Simulation summary

WC run on Fe1 Ru2 in No. 139 finished: calculated E_g = 0.0 eV
hybrid DFT (HSE06) run on As1 In4 P2 Sb1 in No. 156 finished: calculated E_g = 0.0 eV
hybrid DFT (HSE06) run on Hg1 Pb1 Se1 Te1 in No. 156, keeping the CdHgSeTe lattice finished: calculated E_g = 0.4 eV
DFT (PBEsol) run on Ni4 Pt3 in No. 44, keeping the Rh4Pt3 lattice finished: calculated E_g = 0.0 eV
revM06 run on tetragonal SrSnO3 in No. 140, [110] axis strained uniaxially by -3.6% finished: calculated E_g = 6.1 eV; vs lab value: unstrained SrSnO3 (Pnma): band gap 4.0 eV (approximate value)
DFT (PBEsol) run on Mg1 Mo1 S4 in No. 13 finished: calculated E_g = 0.0 eV
hybrid DFT (HSE06) run on ordered W1.5Mo1.5Ni in No. 99, shear strain of +4.5% between the [001] and [110] directions finished: calculated E_g = 0.0 eV
rVV10 run on C8H14O6Se2 in No. 2, keeping the C8H14O6S2 lattice finished: calculated E_g = 4.1 eV
GW (G₀W₀@r²SCAN) run on Cd1 I2 in No. 166 finished: calculated E_g = 3.6 eV; vs lab value: Cd1 I2 (hexagonal): band gap 3.47 eV
evGW@r²SCAN run on Sb4 Si1 Te7 in No. 164 (remark: doubtful) finished: calculated E_g = 0.4 eV
DFT (PBEsol) run on Fe2AgIn3 in P4/mmm finished: calculated E_g = 0.0 eV
TASK run on Hf3S5Se in R3 finished: calculated E_g = 1.8 eV; vs lab value: Hf3S5Se (alloy, P-3m1): band gap 1.73 eV (300 K, optical absorption edge)